Calculated properties

Crystal	Symmetry	Case	Theory	Remark	Result	measured
iridarsenite (IrAs₂)	P2₁/c	-	DFT-r2SCAN	-	density 10.71 g/cc; nearest-neighbor distance averaged over all atoms 2.444 Å; length of lattice vector a 6.093 Å; b lattice parameter 6.100 Å; length of lattice vector c 6.193 Å; β (conventional cell) 112.9 deg	density 10.86 g/cm³ (300 K), a = 6.055, b = 6.072, c = 6.159 Å (powder, on the paper's own axes)
Fe₃Co₂Cu₇	P4̄m2	-	DFT-PBEsol	-	density 8.990 g/cc; nearest-neighbor distance averaged over all atoms 2.473 Å; length of lattice vector a 3.584 Å; length of lattice vector c 10.50 Å; avg. NN distance at the Cu site (12 neighbors) 2.518 Å	-
Sc₅AlN₆	Cm	-	DFT-PBEsol	-	density 3.672 g/cc; nearest-neighbor distance averaged over all atoms 2.071 Å; length of lattice vector a 10.89 Å; b lattice parameter 3.609 Å; length of lattice vector c 7.729 Å; β (conventional cell) 90.73 deg	-
LiInBr₂I₂	P2/m	-	PBE+D3(BJ)	-	density 4.814 g/cc; nearest-neighbor distance averaged over all atoms 2.769 Å; length of lattice vector a 6.640 Å; b lattice parameter 4.086 Å; length of lattice vector c 6.858 Å; β (conventional cell) 97.05 deg	-
In₂PBi	R3m	-	DFT-PBEsol	-	density 6.235 g/cc; nearest-neighbor distance averaged over all atoms 2.642 Å; length of lattice vector a 4.428 Å; length of lattice vector c 22.10 Å; avg. NN distance at the Bi site (4 neighbors) 2.850 Å	-
Ir₂Ni₂SiGe₃	Pm	-	DFT-PBEsol	-	density 11.11 g/cc; nearest-neighbor distance averaged over all atoms 2.370 Å; length of lattice vector a 5.419 Å; b lattice parameter 3.464 Å; length of lattice vector c 5.954 Å; β (conventional cell) 90.25 deg	-
Mg2Cd3S4Se	Imm2	-	DFT-PBEsol	-	density 5.086 g/cc; nearest-neighbor distance averaged over all atoms 2.644 Å; length of lattice vector a 3.793 Å; b lattice parameter 5.372 Å; length of lattice vector c 19.01 Å; avg. NN distance at the Cd site (6 neighbors) 2.701 Å	-
GaAlAsSb	Pmm2	-	DFT-PBEsol	-	density 4.718 g/cc; nearest-neighbor distance averaged over all atoms 2.526 Å; length of lattice vector a 4.179 Å; b lattice parameter 4.179 Å; length of lattice vector c 5.912 Å; avg. NN distance at the As site (4 neighbors) 2.498 Å	-
Fe₂PtPd	P4/mmm	ferromagnetic (110) planes stacked antiferromagnetically	DFT-PBEsol	-	density 12.98 g/cc; nearest-neighbor distance averaged over all atoms 2.635 Å	-
Zn3SnSSe2Te	Pmm2	-	DFT-PBEsol	-	density 6.324 g/cc; nearest-neighbor distance averaged over all atoms 2.641 Å; length of lattice vector a 3.858 Å; b lattice parameter 5.536 Å; length of lattice vector c 7.774 Å; avg. NN distance at the Zn site (6 neighbors) 2.725 Å	-
B2 MgSc	Pm-3m	started as CsCl type	DFT-PBEsol	-	density 2.541 g/cc; nearest-neighbor distance averaged over all atoms 3.086 Å; length of lattice vector a 3.564 Å; minimum pair distance r_min around Sc sites 3.086 Å	a = 3.594 Å (CsCl type, in two-phase alloy with 31.7 at.% Sc)
c-BN	-	ε_[110] = -2.4%, uniaxial	DFT-PBE	-	density 3.529 g/cc; nearest-neighbor distance averaged over all atoms 1.549 Å; minimum first-shell distance around B 1.549 Å; maximum first-shell B–neighbour separation r_max 1.571 Å; strain averaged over the two transverse directions 0.253 %	unstrained BN (cubic, F-43m): density 3.48 g/cm³ (theoretical full density)
NiAs-type MnSb	-	ferromagnetic (101̄0) planes stacked antiferromagnetically	DFT-PBE	-	density 7.513 g/cc; nearest-neighbor distance averaged over all atoms 2.705 Å	MnSb (P63/mmc): density 6.9 g/cm³
Sn₂Hg₂Se₃Te	Pmmm	-	DFT-PBE	-	density 7.631 g/cc; nearest-neighbor distance averaged over all atoms 2.945 Å; length of lattice vector a 4.271 Å; b lattice parameter 5.922 Å; length of lattice vector c 8.630 Å; avg. NN distance at the Hg site (6 neighbors) 3.012 Å	-
CsCl-type TiRu	-	(110) in-plane biaxial strain of +1.6%	DFT-PBEsol	-	density 8.602 g/cc; nearest-neighbor distance averaged over all atoms 2.627 Å; minimum first-shell distance around Ti 2.627 Å; maximum first-shell Ti–neighbour separation r_max 2.680 Å; ε_zz (z normal to the (110) plane) -1.450 %	-
In₆NSb₅	Pm	-	DFT-PBEsol	-	density 5.926 g/cc; nearest-neighbor distance averaged over all atoms 2.594 Å; length of lattice vector a 7.693 Å; b lattice parameter 4.406 Å; length of lattice vector c 10.84 Å; β (conventional cell) 90.04 deg	-
zinc blende CdSe	-	-	DFT-r2SCAN	-	density 5.495 g/cc; nearest-neighbor distance averaged over all atoms 2.658 Å; length of lattice vector a 6.139 Å; avg. NN distance at the Cd site (4 neighbors) 2.658 Å	density 5.66 g/cm³ (zinc blende), a = 6.05 Å (β (cubic))
W₂Nb₂SeTe₇	Pm	-	rev-vdW-DF2	-	density 8.314 g/cc; nearest-neighbor distance averaged over all atoms 2.728 Å; length of lattice vector a 6.491 Å; b lattice parameter 3.515 Å; length of lattice vector c 13.38 Å; β (conventional cell) 93.20 deg	-
SbBN₂	Cmm2	-	rev-vdW-DF2	-	density 5.254 g/cc; nearest-neighbor distance averaged over all atoms 1.621 Å; length of lattice vector a 2.807 Å; b lattice parameter 6.170 Å; length of lattice vector c 5.861 Å; avg. NN distance at the Sb site (3 neighbors) 2.147 Å	-
ordered PbTe₀.₅Se₂.₅	C2/c	-	DFT-PBEsol	-	density 6.922 g/cc; nearest-neighbor distance averaged over all atoms 2.713 Å; length of lattice vector a 15.44 Å; b lattice parameter 7.141 Å; length of lattice vector c 10.12 Å; β (conventional cell) 126.3 deg	-
cubic spinel CdIn₂O₄	-	-	DFT-PBE	-	density 6.638 g/cc; nearest-neighbor distance averaged over all atoms 2.219 Å; length of lattice vector a 9.332 Å; avg. NN distance at the Cd site (4 neighbors) 2.234 Å	density 6.92 g/cm³ (spinel, powder), a = 9.165 Å (spinel)
NbVTi₂Si₄	Pmmm	-	DFT-r2SCAN	-	density 5.086 g/cc; nearest-neighbor distance averaged over all atoms 2.546 Å; length of lattice vector a 3.503 Å; b lattice parameter 4.373 Å; length of lattice vector c 7.501 Å; avg. NN distance at the V site (12 neighbors) 2.723 Å	-
Heusler AuAgZn₂	-	(001) in-plane biaxial strain of +1.6%	DFT-PBEsol	-	density 11.89 g/cc; nearest-neighbor distance averaged over all atoms 2.705 Å; minimum first-shell distance around Au 2.705 Å; maximum first-shell Au–neighbour separation r_max 2.705 Å; ε_zz (z normal to the (001) plane) -2.989 %	-
Ga2NP	P3m1	-	r2SCAN+D3(BJ)	-	density 5.259 g/cc; nearest-neighbor distance averaged over all atoms 2.106 Å; length of lattice vector a 3.411 Å; length of lattice vector c 17.34 Å; first-shell ⟨d⟩ at the Ga site 2.132 Å	-
ordered Si₀.₂₅Ge₀.₇₅	R3m	-	DFT-PBE	-	density 4.443 g/cc; nearest-neighbor distance averaged over all atoms 2.446 Å; length of lattice vector a 4.021 Å; length of lattice vector c 19.70 Å; avg. NN distance at the Si site (4 neighbors) 2.446 Å	-
ordered Si₀.₅Ge₀.₅	P6₃/mmc	-	DFT-PBEsol	-	density 4.745 g/cc; nearest-neighbor distance averaged over all atoms 2.605 Å; length of lattice vector a 3.759 Å; length of lattice vector c 5.761 Å; minimum pair distance r_min around Si sites 2.605 Å	-
TlYTe₂	I4/mcm	-	DFT-r2SCAN	-	density 6.305 g/cc; nearest-neighbor distance averaged over all atoms 3.159 Å; length of lattice vector a 8.565 Å; length of lattice vector c 7.877 Å; avg. NN distance at the Y site (4 neighbors) 2.980 Å	TlYTe2 (monoclinic): density 6.7 g/cm³ (X-ray density)
B1 MgS	-	ε_[001] = -1.5%, uniaxial	DFT-PBEsol	-	density 2.719 g/cc; nearest-neighbor distance averaged over all atoms 2.550 Å; minimum first-shell distance around S 2.550 Å; maximum first-shell S–neighbour separation r_max 2.598 Å; strain averaged over the two transverse directions 0.330 %	unstrained MgS (cubic, Fm-3m): density 2.68 g/cm³ (theoretical density)
BaSrHf₂O₆	P4/mmm	-	DFT-PBEsol	-	density 8.044 g/cc; nearest-neighbor distance averaged over all atoms 2.223 Å; length of lattice vector a 4.121 Å; length of lattice vector c 8.241 Å; avg. NN distance at the Hf site (6 neighbors) 2.060 Å	-
SrSc2TiO6	R32	-	DFT-PBEsol	-	density 4.283 g/cc; nearest-neighbor distance averaged over all atoms 1.961 Å; length of lattice vector a 5.541 Å; length of lattice vector c 14.06 Å; avg. NN distance at the Ti site (3 neighbors) 1.832 Å	-
BaNi₂Bi₂O	P4/mmm	-	DFT-PBE	doubtful	density 8.926 g/cc; nearest-neighbor distance averaged over all atoms 2.560 Å; length of lattice vector a 4.433 Å; length of lattice vector c 6.519 Å; avg. NN distance at the Ni site (2 neighbors) 2.217 Å	-
ScNbPt2	Amm2	-	DFT-PBEsol	-	density 13.02 g/cc; nearest-neighbor distance averaged over all atoms 2.691 Å; length of lattice vector a 4.534 Å; b lattice parameter 2.897 Å; length of lattice vector c 10.25 Å; avg. NN distance at the Nb site (9 neighbors) 2.803 Å	-